When Cd2MgO4Sn in Pmm2 is calculated with GGA-PBE, the volume is 17 Å^3/atom.
We ran PET-MAD-S 1.6 (machine-learned potential) on CdCuZnTe3 in Imm2 and found that its volume is 29 Å^3/atom.
We ran LDA on WC (tungsten monocarbide) in F-43m and found that its volume is 13 Å^3/atom. Measurements on WC (P-6m2) find a volume of 10.38 Å³/atom (diffraction).
When CdPbTe2 in R-3m is calculated with PET-MAD-S 1.6 (machine-learned potential), the volume is 31 Å^3/atom.
We ran MACE-MPA-0+D3(BJ) (machine-learned potential) on C2GaV in P3m1 and found that its volume is 12 Å^3/atom.
We ran GFN1-xTB (tight binding) on AlGa3P4 in Amm2 (-2% (001) biaxial strain) and found that its volume is 22 Å^3/atom.
We ran GGA-PBE on TaW in Cmmm (+2% uniaxial strain along [010]) and found that its volume is 17 Å^3/atom.
When Mo3O12W in Pm (+0.75% (001) biaxial strain) is calculated with rev-vdW-DF2, the volume is 13 Å^3/atom.
We ran EAM (force field) on L10 NiFe in P4/mmm (+1.5% biaxial strain in the (001) plane) and found that its volume is 11 Å^3/atom. Experimentally, unstrained NiFe (P4/mmm) has a volume of 11.49 Å³/atom (diffraction).
We ran PET-OMat-S (machine-learned potential) on Co7Sn4 in P-6m2 and found that its volume is 15 Å^3/atom.
When Hf2Pd in I4/mmm is calculated with GGA-PBEsol, the volume is 19 Å^3/atom. In the lab, it shows a volume of 19.48 Å³/atom (diffraction).
We ran PET-MAD-S 1.6 (machine-learned potential) on Tl3NbSe4 in I-43m and found that its volume is 32 Å^3/atom.